Measurements on unstrained CsPbBrCl2 (alloy, Pnma) find a band gap of 2.88 eV. CsPbBrCl2 in P4/mmm (+2.25% uniaxial strain along [001], other dimensions held) was studied in LDA (VWN), where its calculated band-gap energy equals 1.47 eV.
Within DFT-r2SCAN, TiSO5 in Pnma, No. 62 ((001) plane strained biaxially by -1.6%) is found to have a calculated band-gap energy of 2.60 eV.